| Formula | Symmetry | System | experimental value | Functional | Remark | Result |
|---|---|---|---|---|---|---|
| RaC4O4 | I41/a, No. 88 | - | - | r2SCAN | - | low-frequency dielectric constant 8.3 |
| LaOs2GeSi | P4/nmm, No. 129 | - | - | r2SCAN+rVV10 | - | net magnetic moment μ 0.00 Bohr magnetons per atom |
| Rb2MgSiS4 | C2 | - | - | G0W0 with spin-orbit coupling | - | calculated VBM–CBM gap 5.39 eV |
| Ge2Sb2Se3S2 | Cm, No. 8 | - | - | optB86b-vdW | - | mass per unit volume 5.30 g cm⁻³; formation energy with respect to competing phases 22 meV atom⁻¹ |
| barium lead tin oxide (BaPbSnO3) | P21/m, No. 11 | - | - | r2SCAN, averaged at 300 K | - | avg. mh* 0.31 m0 |
| sodium rhenium oxide (NaRe3O9) | P4/mmm, No. 123 | - | - | r2SCAN | - | formation enthalpy -1.82 eV atom⁻¹ |
| zinc hafnium selenide (ZnHfSe3) | Cmc21, No. 36 | - | - | HSE06+D3 | - | calculated minimum direct energy gap 1.55 eV; calculated band gap with SOC 1.33 eV; mass per unit volume 6.82 g cm⁻³; formation energy with respect to competing phases 121 meV atom⁻¹ |
| SrCaSn | P4/nmm | - | - | r2SCAN+rVV10 | - | formation enthalpy -0.76 eV atom⁻¹ |
| YCuAsI | P-3m1, No. 164 | - | - | r2SCAN | - | volume 26.1 A^3/atom |
| MgSc2Te2I4 | C2/m, No. 12 | - | - | r2SCAN+rVV10 | - | me* 0.82 m0 |
| RbSb4F13 | I4/m | - | - | HSE06+D3 | - | calculated VBM–CBM gap 6.16 eV |
| barium lead sulfide (BaPbS2) | R-3m, No. 166 | - | - | r2SCAN+rVV10 | - | m*_DOS,e 0.36 m0; electron effective mass in the lightest direction 0.26 m0; largest principal value of the conduction-band effective mass tensor 0.84 m0; energy separation to the next conduction band at the CBM 1.33 eV; DOS effective mass md* for holes 1.30 m0; effective hole mass mh* along the direction of smallest mass 0.59 m0 |
| calcium monotelluride | P63/mmc, No. 194 | spin polarization neglected | CaTe (Fm-3m): volume 31.93 Å³/atom (diffraction) | r2SCAN+rVV10 | - | volume 39.3 A^3/atom |
| thallium lanthanum tin telluride (TlLaSnTe3) | Imm2, No. 44 | - | - | r2SCAN+rVV10 | - | formation enthalpy -0.94 eV atom⁻¹ |
| tetragonal CsPb2Br5 | - | - | highest zone-centre phonon 152 cm⁻¹ (body-centered tetragonal, single crystal, 80 K, polarized Raman) | r2SCAN+rVV10 | without LO-TO splitting | top zone-centre optical mode 147 cm⁻¹ |
| HgCd | P6/mmm | wavelength: 633, thickness: 10 | - | r2SCAN, from the optical spectrum | - | Drude plasma energy ħω_p 6.72 eV |
| barium magnesium silicide (BaMg2Si2) | I4/mmm, No. 139 | - | - | phonons alone in PBEsol, at 300 K | - | electron mean free path λ (300 K) 10.0 nm |
| sodium yttrium chloride (NaYCl4) | P2/c, No. 13 | - | - | HSE06 | - | calculated VBM–CBM gap 6.04 eV |
| vanadium molybdenum nickel boride (VMo2NiB3) | Cmcm, No. 63 | - | - | r2SCAN+rVV10 | - | majority-minus-minority spin polarisation of the current 0.0 %; root-mean-square Fermi speed ⟨v_F²⟩^(1/2) 2.70 10⁵ m/s; ωp,min over all directions 1.94 eV; ρ0λ 29.1 10⁻¹⁶ Ω m²; ρ0λ along the optimal transport axis 23.9 10⁻¹⁶ Ω m²; ρ0λ along the worst transport axis 38.2 10⁻¹⁶ Ω m² |
| bismuth tungsten oxide (Bi6WO12) | R-3, No. 148 | - | - | r2SCAN | - | net magnetic moment μ 0.00 Bohr magnetons per atom |
| lithium nickelate | C2/m, No. 12 | - | - | r2SCAN | - | volume 8.3 A^3/atom |
| nitrate of potash | P63/mmc, No. 194 | - | KNO3 (Pnma): refractive index 1.335 (at 589 nm, lower of two listed indices); KNO3 (orthorhombic nitre, Pnma): size of the birefringence 0.17 (at 589 nm) | r2SCAN, of the electrons alone, at long wavelengths | - | n 1.437; birefringence Δn 0.161 |
| ordered Hf0.5Zr0.5O2 | P21/c, No. 14 | - | - | r2SCAN | - | mass per unit volume 7.27 g cm⁻³; formation energy with respect to competing phases 52 meV atom⁻¹; cohesive energy (E_coh) 7.62 eV atom⁻¹ |
| Y3Ru2Si3 | Cmcm | - | - | r2SCAN | - | calculated VBM–CBM gap 0.00 eV |
| titanium tin oxide (TiSnO4) | Cmm2, No. 35 | temperature: 300 | - | Boltzmann equation in r2SCAN | - | orientationally averaged κ_lat at 300 K from r2SCAN 13.1 W/m·K |
| SrSb2SeF | I4/mmm, No. 139 | - | - | r2SCAN+rVV10 | - | formation enthalpy -1.79 eV atom⁻¹ |
| RbFeSeS | Immm, No. 71 | - | - | r2SCAN+rVV10 | - | volume 27.3 A^3/atom |
| Rb2CdGeO4 | I-4, No. 82 | - | - | HSE06 | - | calculated VBM–CBM gap 4.03 eV |
| KSrSb2O6 | Fm-3m, No. 225 | - | - | r2SCAN | - | formation enthalpy -1.96 eV atom⁻¹ |
| orthorhombic perovskite calcium zirconium oxide | - | - | - | r2SCAN | with a line 92% as strong at 366 cm⁻¹ | wavenumber of the most intense Raman band in the 120–400 cm⁻¹ region 263 cm⁻¹ |
| K2LaO(AsO4) | Ima2 | - | - | r2SCAN | - | volume 16.6 A^3/atom |
| ScAl3(BO3)4 | R32 | - | - | r2SCAN | - | calculated VBM–CBM gap 4.37 eV |